DFT results

IrSn$_{4}$ (Ccce); GGA-PBE; DOS near E$_{F}$ (about ±0.2 eV): 0.415 states/eV per atom
monoclinic BaBiO3 (C2/m), +1% biaxial strain in the (100) plane; PET-OMAD-S (machine-learned potential); energy relative to the unstrained structure: 2.277 meV per atom; average in-plane stress (σ$_{xx}$ + σ$_{yy}$)/2 (tensile > 0): 2.219 GPa
WPCl, two-dimensional structure; GGA-PBE (remark: doubtful); EA: 5.51 eV
PbRuAs2 (R3m), at 4 GPa; GGA-PBEsol; DOS near E$_{F}$ (about ±0.2 eV): 0.752 states/eV per atom; average v$_{F}$: 4.098 10⁵ m/s
MnRuPt$_{2}$Ni$_{4}$ (Pmm2); GGA-PBE; ΔH$_{f}$: -0.07 eV per atom
Li$_{2}$O (Pn$\bar{3}$m); PET-OMat-S (machine-learned potential); minimum optical phonon frequency ω$_{min}$ at the Γ point (imaginary modes negative): -134.0 cm⁻¹
GeSe, two-dimensional structure, +0.75% biaxial strain in its plane; GGA-PBEsol; energy relative to the unstrained structure: 0.839 meV per atom; average in-plane stress σ$_{2D}$ (+ tensile, − compressive): 0.506 N/m
WTaTe4 (P-6m2), +3% biaxial strain in the (0001) plane; rev-vdW-DF2; DOS near E$_{F}$ (about ±0.2 eV): 0.519 states/eV per atom; energy relative to the unstrained structure: 19.42 meV per atom; average in-plane stress (σ$_{xx}$ + σ$_{yy}$)/2 (tensile > 0): 3.893 GPa
ZnP$_{4}$ (P2$_{1}$/c); GGA-PBEsol (remark: without LO-TO splitting); highest Γ-point phonon frequency: 471 cm⁻¹
RbNaMg$_{2}$F$_{6}$ (P4/mmm); GGA-PBEsol; average electron effective mass: 0.52 m₀
HfZrVN$_{3}$ (P3m1), +6.75% shear strain between [11-20] and [0001]; DFT-LDA (remark: doubtful); DOS near E$_{F}$ (about ±0.2 eV): 0.508 states/eV per atom
Li2ScYS4 (C2/m), on the lattice of Li2ScBiS4; GGA-PBE; hole effective mass (harmonic mean over directions): 0.920 m₀
SnSi$_{5}$ (P3m1); GGA-PBEsol; volume per atom: 22.2 A^3/atom
T′-phase Nd$_{2}$CuO$_{4}$; r²SCAN; density of states at the Fermi level: 1.572 states/eV per atom; spin polarization around the Fermi energy: 94.65 %; largest local magnetic moment (spin contribution): 2.828 μ_B [experiment: ordered moment = 1.3 μB (for Nd, 0.4 K, neutron diffraction)]
ordered MoSe$_{0.5}$Te$_{1.5}$ (P$\bar{3}$m1), P-3m1 order with 20% unlike pairs; PET-MAD-S 1.6 (machine-learned potential) (remark: doubtful: it includes the strain energy of another functional's geometry); ΔH$_{f}$: -0.40 eV per atom
Mn$_{4}$InAlB$_{4}$ (Cmmm), no spin; GGA-PBEsol; DOS near E$_{F}$ (about ±0.4 eV): 0.707 states/eV per atom; total energy relative to the ferromagnetically initialized calculation: 0.65 meV per Mn atom
Ti$_{2}$HfCN$_{2}$ (Imm2), +1% uniaxial strain along [100]; GGA-PBEsol; largest Ti–ligand distance in the first coordination shell: 2.218 Å; mean transverse normal strain: -0.225 %
Ni$_{3}$Ag$_{3}$Sn$_{2}$ (Pmm2); GGA-PBE; largest Ni–ligand distance in the first coordination shell: 3.234 Å
Y6GaAlN8 (P3m1); HSE06@PBE; calculated energy gap: 2.14 eV
face-centered cubic Pd; r²SCAN; volume per atom: 14.9 A^3/atom [experiment: volume = 14.71 Å³/atom (diffraction)]
Pt$_{3}$Pb$_{2}$TeS (R3m), -1.5% biaxial strain in the (0001) plane; GGA-PBE; volume per atom: 23.5 A^3/atom
InGa$_{5}$P$_{6}$ (P3m1); vdW-DF; calculated smallest direct gap: 0.682 eV
ordered Ge$_{0.75}$Si$_{0.25}$ (R3m), -1% biaxial strain in the (10-10) plane; GGA-PBE; minimum optical phonon frequency ω$_{min}$ at the Γ point (imaginary modes negative): 65.28 cm⁻¹
AlGa4As5 (I-4); r²SCAN; average electron effective mass: 0.07 m₀
Ca3WO6 (R-3); GGA-PBEsol; ΔH$_{f}$: -2.89 eV per atom [experiment: Ca3WO6 (P21/c): formation enthalpy = -2933 kJ/mol, or -3.0399 eV/atom (298 K)]
LaLuO3 (P3m1), -1.2% biaxial strain in the (0001) plane; HSE06@PBE; calculated energy gap: 6.05 eV [experiment: unstrained LaLuO3 (perovskite, Pnma): optical gap = 5.6 eV]
BaTiO$_{3}$ (Pm), +0.5% biaxial strain in the (001) plane; GGA-PBEsol; volume per atom: 12.9 A^3/atom [experiment: unstrained BaTiO3 (R3m): volume = 12.83 Å³/atom (diffraction)]
CrFe$_{3}$O$_{6}$ (R3); CHGNet 0.3.0 (machine-learned potential); G$_{H}$: 53.87 GPa; E$_{Hill}$: 143.1 GPa; second-order elastic constant C$_{11}$: 222.4 GPa; second-order elastic constant C$_{12}$: 117.7 GPa; second-order elastic constant C$_{13}$: 98.00 GPa; second-order elastic constant C$_{33}$: 186.0 GPa
AuInSn (Cm), +2% biaxial strain in the (001) plane; DFT-LDA; unit-cell edge length a: 15.66 Å; b-axis length: 4.705 Å; lattice constant c: 6.420 Å; ρ: 10.09 g/cm³; average nearest-neighbour interatomic distance: 2.818 Å; minimum first-shell distance around Au: 2.793 Å
TaW$_{6}$ (I4/mmm); r²SCAN (remark: doubtful: it includes the strain energy of another functional's geometry); ΔH$_{f}$: -0.05 eV per atom
W$_{2}$CoNi (Pmmm), +2.25% biaxial strain in the (001) plane, other dimensions held; PW91; DOS near E$_{F}$ (about ±0.2 eV): 0.778 states/eV per atom; average v$_{F}$: 3.562 10⁵ m/s
B2 NiMn, at 10 GPa; GGA-PBE (remark: without LO-TO splitting); highest Γ-point phonon frequency: 270 cm⁻¹